Ti3SiB (space group Cmcm), P = 2 GPa | HSEsol | theoretical electronic band gap: 0.0 eV
Ca2PI (space group P3m1) | LDA | hole effective mass (harmonic mean over directions): 1.070 mₑ | second-order elastic constant C11: 64.32 GPa | second-order elastic constant C12: 21.98 GPa | second-order elastic constant C13: 22.79 GPa | second-order elastic constant C33: 77.86 GPa
In4B2N4AsP (space group Cm) | optB88-vdW | theoretical electronic band gap: 0.0 eV
Hf5Zn2Al (space group I4/mmm) | PET-MAD-S 1.6 (machine-learned potential) | cell volume per atom: 19 Å³/atom
ordered ZrVSi0.25Ge0.75 (space group Pm) | PBEsol | theoretical electronic band gap: 0.0 eV
AuFe4GeC2 (space group P-6m2) | LDA | density of states N(E) averaged over approximately E_F ± 0.2 eV: 0.790 states/eV per atom | spin polarization around the Fermi energy: -28.95 % | maximum atom-resolved spin moment: 1.392 Bohr magnetons
CBr3F3Ge (space group C2/m), lattice fixed to that of CCl3F3Ge | LDA | hole effective mass (harmonic mean over directions): 1.482 mₑ
Pb2Fe2Ca2C (space group C2/m), -3% isotropic strain within the (001) plane | r2SCAN | longest C–neighbour distance in the first coordination sphere: 1.744 Å | (001) out-of-plane strain: 3.133 %
KCeRu2O6 (space group P4/mmm) | SevenNet-l3i5 (machine-learned potential) | compression modulus: 194 GPa
Ga3Pt5 (space group Pbam), under uniaxial strain of -3% in the [001] direction | PET-MAD-S 1.6 (machine-learned potential) | cell volume per atom: 15 Å³/atom; vs expt.: unstrained Ga3Pt5 (Cmmm): volume 14.74 Å³/atom (diffraction)
FeCuO3 (space group R-3) | PBEsol | cell volume per atom: 9 Å³/atom
ZnHg4Se2Te3 (space group I-4m2), -0.5% biaxial strain in the (001) plane | PBEsol | strain energy: 0.227 meV per atom | mean biaxial stress (tension positive): -0.221 GPa
Ge2Sb2Se5 (space group Cm), [100] axis strained by +1.5%, remaining dimensions unchanged | HSE06 (remark: doubtful: the cells may differ in a second way, such as a distortion that only some of them made, so their differences needn't come from the stated change) | theoretical electronic band gap: 0.3 eV
In6NiCuPd8 (space group I4/mmm) | r2SCAN | theoretical electronic band gap: 0.0 eV
SiF4 (space group C2/c) | HSE06+D3(BJ) | theoretical E_g^dir: 10.36 eV
Mg3Ti5 (space group Cmmm) | TM | density of states N(E) averaged over approximately E_F ± 0.2 eV: 1.452 states/eV per atom
Cu2Sb2O2SSe (space group P4mm) | SCAN0 | theoretical electronic band gap: 1.7 eV
CoIrZr2 (space group R-3m) | HSE12s | density of states N(E) averaged over approximately E_F ± 0.4 eV: 0.381 states/eV per atom | maximum atom-resolved spin moment: 1.990 Bohr magnetons
δ-ULu6O12 | PBEsol | cell volume per atom: 13 Å³/atom
C6H2F4 (space group P21/c), P = 2 GPa | HSE06+D3(BJ) | theoretical electronic band gap: 4.8 eV
MnN2O2 (space group P-3m1) | rev-vdW-DF2 (remark: doubtful) | hole effective mass (harmonic mean over directions): 6.126 mₑ
C7H3F2N (space group P21/m) | PET-OMAD-S+D3(BJ) (machine-learned potential) | wavenumber of the lowest-lying optical phonon at the Brillouin zone centre (negative if imaginary): 33.90 cm-1
Pt2HfS2Se4 (space group Cm) | rev-vdW-DF2 | cell volume per atom: 22 Å³/atom
Ta2PbBaO6 (space group P4/mmm), +2% isotropic strain within the (001) plane | PBEsol | density of states N(E) averaged over approximately E_F ± 0.2 eV: 0.351 states/eV per atom | strain energy: 13.22 meV per atom | mean biaxial stress (tension positive): 7.744 GPa